{"formula": "La2AuN", "sg": "P63/mmc", "xc": "DFT (r2SCAN)", "volume [Å³ per atom]": 23.4}
{"formula": "monoclinic B10Gd3W2", "sg": "P2/m", "xc": "DFT (r2SCAN)", "net magnetic moment [μB per atom]": 1.42}
{"formula": "LiCaScF6", "sg": "P-31c", "xc": "DFT (r2SCAN)", "volume [Å³ per atom]": 12.9}
{"formula": "hexagonal O4Sn3Sr", "sg": "P-62c", "xc": "hybrid DFT (HSE06)", "calculated least direct gap [eV]": 2.35}
{"formula": "cubic LiMgPtSn", "sg": "F-43m", "xc": "DFT (r2SCAN)", "bulk modulus [GPa]": 99}
{"formula": "hexagonal H9K3Mn2Os", "sg": "P6_3/mmc", "xc": "r2SCAN+rVV10", "volume [Å³ per atom]": 14.5}
{"formula": "tetragonal O4ThV", "sg": "I4_1/amd", "xc": "DFT (r2SCAN)", "formation energy [eV per atom]": -3.38}
{"formula": "rhombohedral F6ZnZr", "sg": "R-3", "xc": "r2SCAN+U", "volume [Å³ per atom]": 14.7}
{"formula": "NO3I", "sg": "P-1", "xc": "r2SCAN+rVV10", "volume [Å³ per atom]": 17.8}
{"formula": "hexagonal BaClInO2", "sg": "P-6m2", "xc": "r2SCANh", "volume [Å³ per atom]": 23.0}
{"formula": "RbAgSe", "sg": "P63/mmc", "xc": "hybrid DFT (HSE06)", "calculated band gap [eV]": 1.13}
{"formula": "hexagonal AuGaHf", "sg": "P-6m2", "xc": "DFT (PBE)", "formation energy [eV per atom]": -0.51}
{"formula": "rhombohedral Hf2O12Sn3Ta2", "sg": "R3m", "xc": "r2SCAN+rVV10", "density [g/cm³]": 7.87, "energy above competing phases [meV/atom]": 138, "cohesive energy [eV/atom]": 6.64}
{"formula": "TlTi2F7", "sg": "I4/mmm", "xc": "DFT (r2SCAN)", "net magnetic moment [μB per atom]": 0.00}
{"formula": "rhombohedral BaSn3", "sg": "R-3m", "experiment": "BaSn3 (P63/mmc): band gap = 0 eV (metallic, no gap)", "xc": "DFT (r2SCAN)", "calculated band gap [eV]": 0.00}
{"formula": "KPdCrF6", "sg": "R3", "xc": "DFT (r2SCAN)", "net magnetic moment [μB per atom]": 0.56}
{"formula": "K2La2MnTe5", "sg": "Cm", "xc": "DFT (r2SCAN)", "largest atomic moment [μB]": 4.49, "magnetisation [T]": 0.00, "lead of parallel spins over the best other order [meV per magnetic atom]": -44}
{"formula": "orthorhombic La2RhSn4", "sg": "Amm2", "xc": "the RPA on formation and cohesion (on PBEsol's orbitals)", "remark": "from white Sn", "formation energy by the RPA [eV per atom]": -0.79}
{"formula": "ScCrCoB6", "sg": "Pmma", "xc": "DFT (PBE)", "largest atomic moment [μB]": 1.07, "magnetisation [T]": 0.00, "size of the spin polarisation at Fermi level [%]": 0.0, "lead of parallel spins over the best other order [meV per magnetic atom]": -34}
{"formula": "tetragonal Bi2Cl2O4Ti", "sg": "I4/mmm", "xc": "HSE06+D3", "calculated band gap [eV]": 0.00}
{"formula": "orthorhombic F11Ni2Tl7", "sg": "Cmmm", "xc": "r2SCAN+U", "volume [Å³ per atom]": 18.4}
{"formula": "KSnBr3", "sg": "R3c", "xc": "hybrid DFT (HSE06)", "calculated least direct gap [eV]": 2.70}
{"formula": "tetragonal Nb2O3Ti", "sg": "P4/mmm", "xc": "r2SCAN+U", "bulk modulus [GPa]": 249}
{"formula": "MnFe2SiN4", "sg": "I-42m", "xc": "DFT (r2SCAN)", "largest atomic moment [μB]": 3.62, "magnetisation [T]": 0.00, "lead of parallel spins over the best other order [meV per magnetic atom]": -552}